Compound, Space group, Case, Functional, Mean atomic volume [A^3/atom], measured
tetragonal ZnSc4S2, I4/mmm, -, r²SCAN, 19.5, -
monoclinic ZnLiKO2, C2/m, -, r²SCAN, 12.7, -
orthorhombic Ga5Ir6Fe, Immm, -, r²SCAN, 13.8, -
monoclinic V4Ni2O9, Cc, -, r²SCAN, 9.7, -
tetragonal SnZrSm, I4/mmm, -, r²SCAN, 27.3, -
orthorhombic GaCsP, Immm, -, HSE06, 33.6, -
tetragonal Sr3Ge2O7, I4/mmm, -, r²SCAN, 12.2, -
SrCaMnTiO6, Pma2, -, r2SCAN+U, 11.2, -
tetragonal Mg3Sc2, I4/mmm, -, r2SCAN+rVV10, 23.0, -
orthorhombic Bi3Ir, Pnma, -, LDA, 26.3, -
Cu2ZnGeTeS3, Cm, -, r2SCAN+rVV10, 20.2, -
rhombohedral ZnCr3S6O24, R3, -, HSE06, 12.6, -
orthorhombic GaIrSc2, Pmmm, no spin, r²SCAN, 17.6, -
Ag2CuRuO4, P2/m, -, r2SCAN+U, 12.7, -
orthorhombic Pb3HgHo2, Amm2, -, r²SCAN, 27.1, -
tetragonal Mn2CaGe2, I4/mmm, -, PBEsol, 16.7, volume 18.92 Å³/atom (diffraction)
tetragonal Cr2PrSi2C, P4/mmm, -, r²SCAN, 14.7, -
hexagonal strontium hexaaluminate (SrAl12O19), P63mc, -, r²SCAN, 9.2, -
orthorhombic CuYSrS3, Pnma, -, r2SCAN+rVV10, 21.5, -
monoclinic Hg2AsI2, P21/c, no spin, r2SCAN+rVV10, 31.1, -
tetragonal Cu2ZrSi2, I4/mmm, -, r²SCAN, 14.2, -
tetragonal Ga3Fe2Mn4, I4/mmm, -, r²SCAN, 13.6, -
monoclinic Ti8Na3O16, Pm, -, r²SCAN, 10.7, -
rhombohedral LiAlC2O6, R-3, -, r2SCAN+U, 8.7, -
rhombohedral WNb2Ba4O12, R3m, -, r²SCAN, 14.3, -
orthorhombic IrCs2OCl5, Cmcm, -, r²SCAN, 28.8, -
monoclinic RuMn3Ho4Si4, Pm, -, r²SCAN, 18.6, -
tetragonal Cu5S4, I-42m, -, r2SCAN+rVV10, 16.1, -
orthorhombic MoWZr, Imma, -, r²SCAN, 18.4, -
orthorhombic Ni2Sr3O5, Immm, -, r²SCAN, 13.5, -
triclinic ordered SnSe0.25S0.75, P-1, -, r2SCAN+rVV10, 25.3, -
hexagonal Ba10Ge7O3, P-6m2, -, r²SCAN, 30.9, -